{"compound": "TiCu", "space_group": "Pnma, No. 62", "method": "DFT (PBEsol)", "electronic density of states near the Fermi level (within about 0.2 eV) [states/eV per atom]": 1.223, "G_VRH [GPa]": 46.61, "Hill Young's modulus E_H [GPa]": 125.3, "Poisson's ratio ν_H in the Hill approximation": 0.345, "polycrystalline P-wave velocity [km s⁻¹]": 5.443, "transverse acoustic velocity v_T in polycrystalline form [km s⁻¹]": 2.651, "experiment": "TiCu (amorphous): Poisson's ratio = 0.36 (293 K); TiCu (amorphous): Young's modulus = 100 GPa"}
{"compound": "rock-salt tantalum carbide", "space_group": "Fm-3m, No. 225", "method": "DFT (PBE)", "electronic density of states near the Fermi level (within about 0.2 eV) [states/eV per atom]": 0.321, "average Fermi velocity [10⁵ m/s]": 9.430, "polarization-averaged intraband plasma energy [eV]": 8.169, "directionally averaged resistivity–mean free path product [10⁻¹⁶ Ω m²]": 7.051, "experiment": "plasma energy = 7.9 eV (fit to optical phase data)"}
{"compound": "HfZrSiN3", "space_group": "I4mm, No. 107", "method": "r2SCAN meta-GGA", "electronic density of states near the Fermi level (within about 0.2 eV) [states/eV per atom]": 0.128, "polarization-averaged intraband plasma energy [eV]": 4.082, "ab-plane unscreened plasma frequency [eV]": 4.816, "ħω_p,c [eV]": 1.895, "directionally averaged resistivity–mean free path product [10⁻¹⁶ Ω m²]": 22.98, "basal-plane ρλ [10⁻¹⁶ Ω m²]": 16.56}
{"compound": "TiMoN", "space_group": "I41md, No. 109", "system": "at the lattice parameters of TiMoC", "method": "DFT (PBEsol)", "electronic density of states near the Fermi level (within about 0.2 eV) [states/eV per atom]": 0.877, "polarization-averaged intraband plasma energy [eV]": 3.629, "ab-plane unscreened plasma frequency [eV]": 3.896, "ħω_p,c [eV]": 3.025, "directionally averaged resistivity–mean free path product [10⁻¹⁶ Ω m²]": 10.38, "basal-plane ρλ [10⁻¹⁶ Ω m²]": 8.993}